formula & space group & system & theory & remark & top optical phonon [cm-1] & observed \\
\hline
Pd2AgAu & P2/m & - & SevenNet-0 (machine-learned potential) & without LO-TO splitting & 177 & - \\
RuRhZnSn & F-43m & - & HSEsol & doubtful: differences from other cells or methods may come from unequal k-meshes, smearings or other settings; without LO-TO splitting & 219 & - \\
2H-WSe2 & - & uniaxially strained by -3% along [11-20] & r2SCAN+D3(BJ) & without LO-TO splitting & 314 & unstrained WSe2 (P63/mmc): highest zone-centre phonon = 310 cm⁻¹ (resonant Raman scattering) \\
L12 TaIr3 & Pm-3m & at 6 GPa & r2SCAN & without LO-TO splitting & 186 & - \\
TaPt2Ni & I-4m2 & - & PET-OMat-S (machine-learned potential) & without LO-TO splitting & 187 & - \\
Sc2InAlN4 & Pm & - & MACE-MPA-0 (machine-learned potential) & without LO-TO splitting & 603 & - \\
InAl4N4As & R3m & - & HSE06 & without LO-TO splitting & 775 & - \\
Ta3Ir5 & Amm2 & - & MACE-MPA-0 (machine-learned potential) & without LO-TO splitting & 163 & - \\